First-principles data

Crystal	Symmetry	System	Method	Calculated band-gap energy [eV]	experimental value
AuCu3	Pmm2	-	revTPSS	0.00	AuCu3 (phase not stated): band gap 0 eV (metallic, no gap)
ordered MoSe₁.₅Te₀.₅	P-1	P-1 site ordering, fraction of unlike pairs = 41%	r2SCAN+D3(BJ)	0.00	MoSe1.5Te0.5 (alloy, P63/mmc): optical gap 1.42 eV (1 layer, photoluminescence peak)
Ba₄ZrSn₂RuO₁₂	R-3m	-	mBJ	1.39	-
ordered Ga₀.₆₂₅Al₀.₃₇₅P	Amm2	-1% [001] uniaxial strain	DFT (LDA)	1.40	-
ZnInGaSnN₄	Aem2	Cm site ordering, fraction of unlike pairs = 100%	hybrid DFT (HSE06)	1.29	-
In2Al6P5As3	P3m1	-	hybrid DFT (HSE06)	1.55	-
In₆BAsP₂Sb₄	Cm	-	hybrid DFT (HSE06)	0.17	-
BaAsP2	P-1	-	GW (G0W0@r2SCAN)	1.20	-
TcAuF₆	R-3	-	DFT (r2SCAN)	0.00	-
CdI2-type tin diselenide	-	biaxially strained by +1.5% in the (10-10) plane, cell otherwise fixed	HSE06+D3	1.39	unstrained SnSe2 (1T layered hexagonal (trigonal), P-3m1): band gap 1.0 eV (optical absorption)
Pt3ZrTeSe7	P3m1	+1.5% uniaxial strain along [11-20]	HSE06+D3(BJ)	0.00	-
PdAuAg₂Sn₆	P2	-	mBEEF	0.00	-
B₂NP	Pmma	-	HSEsol	0.61	-
Hf2Ti2SnS10	C2/m	+2.4% biaxial strain in the (100) plane	HSE06+D3(BJ)	1.27	-
Zr2Nb2Cr6CoNi	P2/m	-	DFT (r2SCAN)	0.00	-
SrLa2SnO6	R3	+1% biaxial strain in the (0001) plane	DFT (r2SCAN)	4.07	-
PbHgSe2	P4/mmm	-	revTPSS	0.00	-
Ni₄AgCu	Amm2	-	hybrid DFT (HSE06)	0.00	-
Zr₃As₄	I-43d	[001] axis strained by -2.4%, remaining dimensions unchanged	hybrid DFT (HSE06)	0.00	-
Co₃PdTe₈	C2/m	-1.6% [010] uniaxial strain	WC	0.00	-
BaCu₄As₂	R-3m	biaxially strained by +1.6% in the (0001) plane, cell otherwise fixed	hybrid DFT (HSE06)	0.00	-
ordered Mg₀.₂₅Hg₀.₇₅Se	Pc	-	hybrid DFT (HSE06)	0.62	-
MnFeCoNi5	Amm2	-	hybrid DFT (HSE06)	0.00	-
ScTiN₂	P4/mmm	cell parameters taken from ScZrN₂	hybrid DFT (HSE06)	0.00	-